Computed values

GW (G₀W₀@PBE) gives LaCuOSe (space group P4/nmm) a calculated minimum vertical band gap of 2.488 eV. As measured, LaCuOSe (P4/nmm) has a band gap of 2.8 eV (powder, diffuse reflectance absorption edge).
r2SCAN predicts that Ti3CN2 (space group Cmcm) has a crystal density of 5.226 g/cc, a mean nearest-neighbour distance of 2.119 Å, an a-axis length of 4.262 Å, a lattice constant b of 12.83 Å and a lattice constant c of 4.267 Å.
PBEsol gives CaIn2P2 (space group P6_3/mmc) (in the unit cell of SrIn2P2) a lowest zone-center optical phonon frequency (negative if imaginary) of 39.09 1/cm.
PBEsol predicts that Rb2TeCl3Br3 (space group R3m) (+3% uniaxial deformation along [11-20]) (remark: doubtful) has an effective mass of electrons of 0.47 m0.
PET-OMat-S (machine-learned potential) predicts that GaBP2 (space group P3m1) has an E_form of -0.14 eV/atom.
PBEsol+D3 gives AgAl (space group R-3m) a DOS near EF (about ±0.2 eV) of 0.348 states/eV per atom and a Fermi-surface average of vF of 9.118 10⁵ m/s.
PBEsol gives CoNiAl2 (space group P2/m) (biaxially strained by +0.75% in the (010) plane) a maximum distance from Al to its first-shell neighbors of 2.702 Å and a (010) out-of-plane strain of -0.641 %.
PBEsol predicts that PdSe2 (space group Pa-3) (-0.5% biaxial strain in the (111) plane) has a DOS near EF (about ±0.4 eV) of 0.560 states/eV per atom.
PET-OMat-S (machine-learned potential) predicts that fluorite CeO2 (-1% uniaxial deformation along [110]) has a strain energy of 0.672 meV per atom and a stress along the uniaxial loading direction (positive for tension) of -1.596 GPa.
PBE predicts that B3 MgS has a polycrystalline Poisson's ratio ν (Hill average) of 0.347, a longitudinal sound velocity vl (polycrystalline) of 6.283 km s⁻¹, a transverse wave speed cT in a polycrystalline solid of 3.039 km s⁻¹ and an elastic-constant Debye temperature TD of 357.1 K.
r²SCANh predicts that Ga2AlSbAs2 (space group Imm2) has a calculated bandgap energy of 1.34 eV.
PET-OMat-S (machine-learned potential) gives ordered PdGe0.25Si0.75 (space group P2_1) a B0 of 136 GPa.